Simulation summary

According to rVV10, a 2D sheet of AsP3 (space group Cm) (layer count 1) (remark: doubtful) has an E_vac − E_CBM of 4.36 eV.
At the r2SCAN+rVV10 level, phosphorus replacing sulfur (site 1 of 2) in Zn3S2Te (space group Cc) (1/12 substitution) (remark: doubtful: the moment doesn't fit the electron count, so bands are partly filled on this k-mesh) shows a net spin magnetisation per cell of 0.785 μ_B and a largest local spin magnetic moment μ_spin of 0.117 μ_B.
At the HSE06 level, the neutral tin vacancy (site 2 of 3) in Ca2IrSn8 (space group P4/mmm) (supercell size: 33 atoms) shows a DOS within ~0.4 eV of E_F of 0.362 states/eV per atom.
According to HSEsol, CaCuZnAl (space group R3m) has a DOS within ~0.4 eV of E_F of 0.338 states/eV per atom.
According to HSE06, open-framework silicon (Si24) has a calculated largest eigenvalue gap in the neighborhood of the Fermi level of 1.145 eV and a calculated gap between the highest occupied and lowest unoccupied levels of 1.145 eV. Experimentally, it has a band gap of 1.29 eV (powder, optical absorption edge).
At the rVV10 level, a sheet of La2GeI2 (space group P-3m1) (2 layers) shows an E_vac − E_CBM of 4.60 eV.
According to PBEsol, Sr substituting for Ca in CaAgZn4 (space group F-43m) (1 in 4) has an energy of substitution of 0.44 eV.
According to r²SCAN, a neutral O vacancy (next to 2 Ga and 1 Sb) in MnGa2SbO8 (space group Cmmm) (24-atom cell) has an average outward relaxation of the first-neighbor shell around the defect of 0.271 Å and a largest displacement magnitude among host-lattice atoms of 0.357 Å.
At the r²SCAN level, Al5Ga3Sb4As4 (space group Cm) shows an atomic volume of 26.6 Å^3/atom.
At the r²SCAN level, Pd2Te2SeS (space group P3m1) shows a DOS within ~0.2 eV of E_F of 0.387 states/eV per atom.
According to r²SCAN, a (10-10) slab of Sc2Co3Al (space group P63/mmc) (13.0 Å thick) has a DOS within ~0.2 eV of E_F of 0.724 states/eV per atom, a spin polarization around the Fermi energy of -20.58 % and a largest local spin magnetic moment μ_spin of 1.763 μ_B.
According to HSE12, Sr4O3F2 (space group C2/m) has a calculated min. direct gap of 5.207 eV.
At the r²SCAN level, the neutral phosphorus vacancy (site 3 of 4) in In4Ga3BP8 (space group P2) (supercell size: 32 atoms) (remark: doubtful: the result may have an error that comes from the set-up or the analysis) shows an average outward relaxation of the first-neighbor shell around the defect of 0.520 Å.
According to r2SCAN+rVV10+SOC, cadmium replacing iridium in A15 Cr3Ir (1/8 substitution) has an energy of substitution of 2.74 eV.
At the r2SCAN+rVV10 level, neutral scandium on the chromium site in ScCrS3 (space group R-3) (30-atom supercell, referenced to the pure elements) shows an energy of formation of -2.77 eV.
According to r²SCAN, NbMo8 (space group I4/mmm) has a lattice constant a of 9.498 Å, a c of 3.166 Å, a ρ_calc of 10.01 g/cm³, an average nearest-neighbor distance of 2.716 Å and an average bond length from Mo to its 8 closest atoms of 2.739 Å.
According to r2SCAN+rVV10, the neutral tin vacancy in SrPd2SnAs (space group P4/nmm) (30-atom supercell, referenced to the pure elements) has an energy of formation of 2.23 eV.
At the WC level, a (001) slab of phosphorus pentabromide (PBr5) (space group Pbcm) (8.4 Å thick) shows an E_vac − E_CBM of 3.99 eV.
At the PBEsol level, neutral vanadium on the iron site in V2FeGa (space group Ama2) (supercell size: 32 atoms) shows a DOS within ~0.4 eV of E_F of 0.796 states/eV per atom.
At the HSE06 level, LaOs2Ga2C (space group P4/mmm) shows an atomic volume of 16.1 Å^3/atom.
According to SCAN+rVV10, Zr2TiPt4Si4 (space group Immm) has a DOS within ~0.4 eV of E_F of 0.307 states/eV per atom and a formation energy referenced to the Immm phases of Zr3Pt4Si4 and Ti3Pt4Si4 of 43.28 meV per atom.
At the PET-OMat-S (machine-learned potential) level, MnPtNi4 (space group P2/m) shows a compression modulus of 164 GPa.
At the r²SCAN level, the neutral silicon vacancy (site 2 of 3) in ordered Si0.5Ge0.5 (space group P63mc) (supercell size: 36 atoms) (remark: doubtful) shows a net spin magnetisation per cell of 0.222 μ_B and a largest local spin magnetic moment μ_spin of 0.048 μ_B.
According to PBEsol, NaSrCuF6 (space group P312) has a largest local spin magnetic moment μ_spin of 1.133 μ_B.
At the r²SCAN level, the neutral zirconium vacancy in ZrPdSi (space group Pnma) (supercell size: 24 atoms) shows a calculated gap between the highest occupied and lowest unoccupied levels of 0.000 eV.
At the PBEsol level, neutral iridium on the zirconium site in ZrTaIr6 (space group P4/mmm) (32-atom supercell, referenced to the pure elements) shows an energy of formation of 4.00 eV.
At the r2SCAN+SOC level, Ta7PbW8 (space group C2/m) (near pair) (remark: doubtful: it includes the strain energy of another functional's geometry) shows a pair binding energy (negative = bound) of -0.150 eV.
At the BEEF-vdW level, a (10-10) slab of RuZn2Si (space group P63/mmc) (6.9 Å thick) shows an electron work function of 4.44 eV.
According to HSE06, a (001) slab of NiZnAs (space group P4/nmm) (16.6 Å thick) has a calculated E_g of 0.00 eV.
At the PBEsol level, InGa4P4Sb (space group Imm2) shows a formation energy per atom of -0.27 eV atom⁻¹.
At the r²SCAN level, the (11-20) surface of CsKCd2P2 (space group P-3m1) (4.4 Å film) shows an E_vac − E_CBM of 0.92 eV.
According to r2SCAN+D3(BJ)-ATM, a (110) slab of AgZn4 (space group I4/m) (4.3 Å thick) (remark: doubtful) has a DOS within ~0.2 eV of E_F of 0.374 states/eV per atom.